Simulation summary

RPBE+D3 gives sodium tetrasulfide (space group P-3m1, No. 164) a density of states within about 0.2 eV of the Fermi energy of 1.033 states/eV per atom, a Fermi-surface average of vF of 3.099 10⁵ m/s and an energy per atom referenced to the I-42d structure of 935.4 meV per atom. vdW-DF-C09 predicts that RhCo2Ni (space group Pmm2, No. 25) has a density of states within about 0.2 eV of the Fermi energy of 1.065 states/eV per atom, a Fermi-surface average of vF of 2.617 10⁵ m/s, a spin polarisation of the electronic states near the Fermi level of -31.88 % and a maximum site-projected spin moment of 1.762 Bohr magnetons. LDA (VWN) predicts that Ni2CuSn (space group R3m, No. 160) has a density of states within about 0.2 eV of the Fermi energy of 0.485 states/eV per atom. MS2 predicts that Au3Ag2In2Sn3 (space group Pm, No. 6) has a density of states within about 0.2 eV of the Fermi energy of 0.395 states/eV per atom. SCAN gives Ru2RhNiAl4 (space group R-3m) (-2% uniaxial strain along [0001]) a density of states within about 0.2 eV of the Fermi energy of 0.175 states/eV per atom. PBE+D3(BJ) gives Bi2Sb2As3Br3 (space group Cm, No. 8) (uniaxial strain ∥ [010]: -3.6%, transverse dimensions constant) a density of states within about 0.2 eV of the Fermi energy of 0.274 states/eV per atom, a strain energy of 7.013 meV per atom and a uniaxial normal stress (compression negative) of -2.175 GPa. GGA-PBE predicts that SrAg4As2 (space group R-3m, No. 166) has a density of states within about 0.2 eV of the Fermi energy of 0.102 states/eV per atom. rVV10 gives GeIn2S2Te2 (space group R3m, No. 160) (external pressure of 1.5 GPa) a density of states within about 0.2 eV of the Fermi energy of 0.569 states/eV per atom. GGA-PBEsol predicts that BaCaNb2O6 (space group P4/mmm, No. 123) (uniaxially strained by +0.75% along [100]) (remark: doubtful) has a density of states within about 0.2 eV of the Fermi energy of 0.244 states/eV per atom. GGA-PBEsol gives InAu3O2 (space group R-3m, No. 166) a density of states within about 0.2 eV of the Fermi energy of 0.019 states/eV per atom. r²SCAN gives Al2GaNAs2 (space group Immm, No. 71) (external pressure of 2 GPa) a density of states within about 0.2 eV of the Fermi energy of 0.199 states/eV per atom. GGA-PBE gives Cu3HgC (space group Pm-3m, No. 221) (-1.2% (001) biaxial strain) a density of states within about 0.2 eV of the Fermi energy of 0.305 states/eV per atom, a strain energy of 2.786 meV per atom and a direction-averaged in-plane stress σip (positive for tension) of -3.035 GPa. r²SCAN gives LaZn2 (space group Imma, No. 74) a density of states within about 0.2 eV of the Fermi energy of 0.812 states/eV per atom. When ScAu2 (I4/mmm) is measured, the melting point is 1865 K (polycrystal, high-temperature DTA). GGA-PBEsol gives ScAu2 (space group I4/mmm, No. 139) a density of states within about 0.2 eV of the Fermi energy of 0.350 states/eV per atom, a Fermi-surface average of vF of 5.813 10⁵ m/s and a temperature of fusion (T_fus) of 1717 K. LDA gives scandium mononitride (space group Fm-3m, No. 225) (uniaxially strained by -1% along [111]) a density of states within about 0.2 eV of the Fermi energy of 0.035 states/eV per atom, a strain energy of 1.525 meV per atom and a uniaxial normal stress (compression negative) of -4.213 GPa. GGA-PBEsol gives MnSnNP (space group P3m1, No. 156) (uniaxially strained by +0.5% along [1-100]) a density of states within about 0.2 eV of the Fermi energy of 0.511 states/eV per atom, a Fermi-surface average of vF of 3.075 10⁵ m/s, a spin polarisation of the electronic states near the Fermi level of -26.19 %, a maximum site-projected spin moment of 2.010 Bohr magnetons, a strain energy of 0.115 meV per atom and a uniaxial normal stress (compression negative) of 0.474 GPa. rev-vdW-DF2 gives Ir3AlPb2I2 (space group Imm2) a density of states within about 0.2 eV of the Fermi energy of 0.500 states/eV per atom. LDA predicts that In2AuGaP4 (space group Pmm2, No. 25) (+2.4% (100) biaxial strain) has a density of states within about 0.2 eV of the Fermi energy of 0.390 states/eV per atom. optB88-vdW predicts that Ta4NbC5 (space group R-3m) (+1% biaxial strain in the (0001) plane) has a density of states within about 0.2 eV of the Fermi energy of 0.351 states/eV per atom. LDA predicts that Be2TaVC2 (space group P-6m2, No. 187) has a density of states within about 0.2 eV of the Fermi energy of 0.462 states/eV per atom. GGA-PBE gives WTiS2Se2 (space group P-6m2, No. 187) (in the WNbS2Se2 lattice) a density of states within about 0.2 eV of the Fermi energy of 0.205 states/eV per atom. GGA-PBEsol predicts that Sn2GePb5 (space group Pmm2, No. 25) has a density of states within about 0.2 eV of the Fermi energy of 0.214 states/eV per atom. GGA-PBE predicts that CoPtCu2 (space group Cmmm, No. 65) (in the CoNiCu2 lattice) has a density of states within about 0.2 eV of the Fermi energy of 1.003 states/eV per atom, a Fermi-surface average of vF of 3.046 10⁵ m/s, a spin polarisation of the electronic states near the Fermi level of -60.55 %, a maximum site-projected spin moment of 1.592 Bohr magnetons, a polarization-averaged intraband plasma energy of 6.200 eV and an orientation-averaged ρλ product of 6.545 10⁻¹⁶ Ω m². GFN1-xTB (tight binding) predicts that Ge5Si2C (space group P3m1, No. 156) (+0.5% (0001) biaxial strain) has a density of states within about 0.2 eV of the Fermi energy of 0.165 states/eV per atom, a strain energy of 0.626 meV per atom and a direction-averaged in-plane stress σip (positive for tension) of 0.876 GPa. r2SCAN+rVV10 gives Re3C (space group Cmcm, No. 63) (external pressure of 6 GPa) a density of states within about 0.2 eV of the Fermi energy of 0.257 states/eV per atom. optB88-vdW predicts that SnSi7 (space group P3m1, No. 156) (+2% (0001) biaxial strain) has a density of states within about 0.2 eV of the Fermi energy of 0.072 states/eV per atom. GGA-PBE gives NbSi (space group Cmmm, No. 65) a density of states within about 0.2 eV of the Fermi energy of 0.522 states/eV per atom and a Fermi-surface average of vF of 7.175 10⁵ m/s. GGA-PBE gives Nb4VC5 (space group R-3m) a density of states within about 0.2 eV of the Fermi energy of 0.426 states/eV per atom. r2SCAN+rVV10 gives PbSrNb2O6 (space group P4/mmm, No. 123) a density of states within about 0.2 eV of the Fermi energy of 0.307 states/eV per atom. LDA gives TiPtSe2Te2 (space group P-3m1, No. 164) (external pressure of 3 GPa) a density of states within about 0.2 eV of the Fermi energy of 0.656 states/eV per atom and a maximum site-projected spin moment of 0.001 Bohr magnetons. LDA predicts that Pd2Ge (space group P6_3/mmc, No. 194) (in the Ni2Ge lattice) has a density of states within about 0.2 eV of the Fermi energy of 0.362 states/eV per atom. GGA-PBEsol predicts that NbMoCN (space group P3m1) (+2% uniaxial strain along [1-100]) has a density of states within about 0.2 eV of the Fermi energy of 0.294 states/eV per atom, a strain energy of 4.997 meV per atom and a uniaxial normal stress (compression negative) of 7.715 GPa.